CuCrHfSe$_4$ (No. 74) / HSE06 hybrid DFT / theoretical band gap 0.73 eV
BaIn$_4$Te$_7$ (No. 7) / r2SCAN+rVV10 / D$_{calc}$ 5.48 g/cm^3 / energy relative to the most stable decomposition products 39 meV per atom / energy of cohesion 3.22 eV/atom
Aurivillius-phase BaBi$_2$Nb$_2$O$_9$ / DD-r2SCANH with spin-orbit coupling / theoretical band gap 3.15 eV; vs measured: band gap 3.2 eV (powder, UV-visible absorption)
Sc$_3$Al$_5$O$_{12}$ (No. 230) / r2SCAN meta-GGA / atomic volume 9.9 A^3/atom
La$_2$Ni$_3$Rh (No. 166) / r2SCAN meta-GGA / B$_0$ 119 GPa
ScIr3B (Pm-3m), (210) surface / r2SCAN meta-GGA / WF 4.48 eV
TiMoAs$_2$ (No. 26) / r2SCAN meta-GGA / line resistivity at 8 nm linewidth and 300 K (square cross-section, r2SCAN with any spin-orbit coupling correction) 80.7 μΩ cm / Drude relaxation time at room temperature (r2SCAN, with any spin-orbit correction) 15.4 fs / phonon-limited resistivity at 77 K from the Ziman formula (r2SCAN, including any spin-orbit correction) 11.25 μΩ cm / plasma energy ħω_p (r2SCAN) 1.96 eV / r2SCAN phonon-limited temperature coefficient of resistivity α at room temperature with any correction for spin-orbit coupling 0.374 % per K / maximum-to-minimum directional resistivity ratio from r2SCAN with any spin-orbit coupling correction 2.39
Ho3N2 (P-3m1) / r2SCAN meta-GGA / λ⟨ω²⟩ (r2SCAN, with any SOC correction) 274 meV² / ω$_{ln}$ 23.8 meV
Ba$_2$Au$_3$Si (No. 69) / the Boltzmann equation for a metal (r2SCAN, scaled by Ziman's formula, with PBEsol's spin-orbit correction) / phonon-limited resistivity at 77 K from the Ziman formula (r2SCAN, including any spin-orbit correction) 19.04 μΩ cm
YPd$_3$S$_4$ (No. 223) / linear response in r2SCAN / electron-phonon coupling constant λ 0.61
Zr4CuP (P4/mcc), (102) surface / r2SCAN meta-GGA / WF 3.46 eV
Sr$_3$In (No. 176) / DFT (PBEsol) / shear modulus μ 9 GPa / Young modulus 23 GPa
CuMnVO$_4$ (No. 63), start: r²SCAN / spin-polarised G₀W₀@r2SCAN / energy of the lowest unoccupied d state above the CBM (G0W0 from r2SCAN) 0.00 eV
1T-RhTe2 (P-3m1) / Ziman's formula (on r2SCAN's electron-phonon coupling, with PBEsol's spin-orbit correction) / r2SCAN phonon-limited temperature coefficient of resistivity α at room temperature with any correction for spin-orbit coupling 0.348 % per K
CuPt-ordered GaAlAs2 (R3m) / MPB, on r2SCAN with the gap of HSE06 / minimum center-to-center spacing of two waveguides at a wavelength of 1550 nm 1177 nm
VFe$_2$B$_4$ (No. 71) / r2SCAN meta-GGA / theoretical band gap 0.00 eV